First-principles data

According to PET-OMat-S (machine-learned potential), tetragonal IrRuBaAs2 (No. 119) has a V/N of 22 Å³/atom.

At the r2SCAN level, cubic Al12NbTi3 (No. 229) shows a V/N of 16 Å³/atom.

According to r2SCAN, MnP-type zirconium monotelluride has a V/N of 25 Å³/atom. Experimentally, it has a volume of 24.20 Å³/atom (293 K, diffraction).

According to PET-OMat-S (machine-learned potential), PdCo2Ge2 (P4/mbm) has a V/N of 13 Å³/atom.

At the r2SCAN level, orthorhombic Bi2GaZr2Hf4 (No. 38) shows a V/N of 22 Å³/atom.

At the HSE06 level, Fr4K2I3Cl3 (P-3m1) shows a V/N of 48 Å³/atom.

According to r2SCAN, tetragonal Li2KF3 (No. 139) has a V/N of 11 Å³/atom.

At the PET-OMat-S+D3(BJ) (machine-learned potential) level, monoclinic ScNa2SbSe2S2 (No. 10) shows a V/N of 22 Å³/atom.